First-principles data

compound & symmetry & case & method & result & experimental value \\
\hline
RuSi & P2_13, #198 & using the CoSi cell parameters & PBEsol & calculated Eg (direct) 0.266 eV & - \\
LaLuTa2O8 & C2, #5 & -3.6% (100) biaxial strain, out-of-plane dimension fixed & LDA & mh* (harmonic average over directions) 2.336 m_e & - \\
CuBiTe2 & P3m1 & - & PBE & N(E) within ~0.2 eV of EF 0.326 states/eV per atom & - \\
Mg2Zn3O5 & R3m, #160 & biaxial ε∥ = -0.75%, (11-20) plane & PBEsol & effective mass of electrons 0.22 m_e & - \\
β-Cu2P2O7 & - & - & LDA & magnetic moment per atom 0.15 μB/atom & - \\
Sr2ZrPbO6 & Pmm2 & on the lattice of Sr2ZrTiO6 & PBE & mean nearest-neighbour distance 2.136 Å; average Pb-site bond length (5 nearest neighbors) 2.050 Å & - \\
Ba2InNbO6 & P4/mmm, #123 & - & PBEsol & mean atomic volume 14.2 A^3/atom & - \\
CsCoCl3 & P63/mmc & - & PBE & mean atomic volume 28.1 A^3/atom & volume 27.09 Å³/atom (diffraction) \\
SrCa2Cu3O6 & Cmmm, #65 & - & MACE-MPA-0 (machine-learned potential) & bulk modulus B 122 GPa & - \\
Ta2O5 & Pmm2, #25 & - & PBEsol & length of lattice vector a 3.835 Å; unit-cell edge length b 7.310 Å; cell length c 6.188 Å; ρ 8.461 g/cc; mean nearest-neighbour distance 1.934 Å; minimum first-shell distance around O 1.921 Å & Ta2O5 (tetragonal (high)): density 8.5 g/cm³ \\
Y2ScInN4 & P4mm, #99 & - & r2SCAN0 & calculated Eg (direct) 2.459 eV & - \\
SnWO5 & Pm, #6 & - & PBEsol & ΔEf -1.83 eV atom⁻¹ & - \\
Y2Sc3N5 & R-3m & -1% uniaxial strain along [0001] & PBEsol & strain averaged over the two transverse directions 0.207 % & - \\
ZrTiI8 & C2 & -0.5% biaxial strain in the (100) plane & r2SCAN+D3(BJ) & length of lattice vector a 13.56 Å; unit-cell edge length b 8.234 Å; cell length c 6.986 Å; ρ 4.915 g/cc; mean nearest-neighbour distance 2.716 Å; minimum first-shell distance around I 2.574 Å & - \\
GeSi4 & R3m, #160 & - & HSE06 & calculated Eg (direct) 2.006 eV & - \\
GaAlPSb & Pmm2, #25 & - & PET-MAD-S 1.6 (machine-learned potential) & mean atomic volume 24.5 A^3/atom & - \\